First-principles data

Within r²SCAN+U, RaFeO3 (P-3m1) is found to have a cell volume per atom of 15 Å³/atom.

Within r²SCAN+rVV10, MnBr3 (R-3c, No. 167) is found to have a net magnetization of 1.0 μ_B/atom.

Within DFT (r2SCAN), CsLuCdTe3 (Cmcm, No. 63) is found to have a mass density of 5.91 g/cm3, a formation energy ΔE_cp relative to the most competing phases of -11 meV/atom and an atomisation energy per atom of 3.40 eV per atom. In experiments on CsLuCdTe3 (Cmcm), the density is 6.106 g/cm³ (orthorhombic, X-ray density).

Cs2LiTlCl6 (Fm-3m) was studied in hybrid DFT (HSE06), where its calculated E_g^dir equals 2.88 eV.

Within hybrid DFT (HSE06), CsAuClF2 (C2/m, No. 12) is found to have a calculated E_g^dir of 2.83 eV.

Within r²SCAN+rVV10, HgZn2Cl6 (P1, No. 1) is found to have a cell volume per atom of 26 Å³/atom.

AgCl (P3m1) was studied in DFT (r2SCAN), where its cell volume per atom equals 24 Å³/atom. In the lab, AgCl (Fm-3m) shows a volume of 21.33 Å³/atom (diffraction).

Al2O3 (Pbcn) was studied in DFT (r2SCAN), where its mass density equals 4.07 g/cm3, its formation energy ΔE_cp relative to the most competing phases equals 101 meV/atom and its atomisation energy per atom equals 6.35 eV per atom. As measured, Al2O3 (phase not stated) has a cohesive energy of 734.05 kcal/mol (enthalpy of atomisation at 298.15 K). As measured, Al2O3 (α, R-3c) has a density of 3.97 g/cm³ (theoretical density).

Within r²SCAN+rVV10, La2GdO4Br (P4/mmm, No. 123) is found to have a calculated E_g^dir of 2.88 eV.

VO (Pmmn, No. 59) (compare: mixture) was studied in RPBE, where its volume calculated with the RPBE functional equals 9.93 Å³/atom, its RPBE enthalpy of formation ΔH_f at 0 K equals -1.532 eV per atom and its largest magnetic moment on any atom in GGA-RPBE equals 1.85 Bohr magnetons. In experiments on VO (Fm-3m), the volume is 8.57 Å³/atom (diffraction). In experiments on VO (face-centred cubic, Fm-3m), the formation enthalpy is -431.8 kJ/mol (298 K).

Sb2Te2S (R-3m) was studied in hybrid DFT (HSE06), where its calculated E_g^dir equals 0.50 eV.

Within r²SCAN+rVV10, chalcopyrite TlAgS2 is found to have a mass density of 6.18 g/cm3, a formation energy ΔE_cp relative to the most competing phases of 21 meV/atom and an atomisation energy per atom of 3.12 eV per atom.

Within DFT (r2SCAN), KInGeTe4 (I-4, No. 82) is found to have a calculated E_g^dir of 1.31 eV.

U2ONS2 (P-4m2) (compare: mixture) was studied in RPBE, where its volume calculated with the RPBE functional equals 16.34 Å³/atom, its RPBE enthalpy of formation ΔH_f at 0 K equals -1.776 eV per atom and its largest magnetic moment on any atom in GGA-RPBE equals 1.33 Bohr magnetons.

Within DFT-PBE, cubic SiP2 is found to have a net magnetization of 0.0 μ_B/atom.

U3CS (Cm, No. 8) was studied in DFT (r2SCAN), where its largest local moment equals 1.80 Bohr magnetons, its net magnetization equals 0.00 T, its Fermi-level spin polarization magnitude equals 0.0 % and its E(lowest non-FM order) − E(FM) equals -4.5 meV per magnetic atom.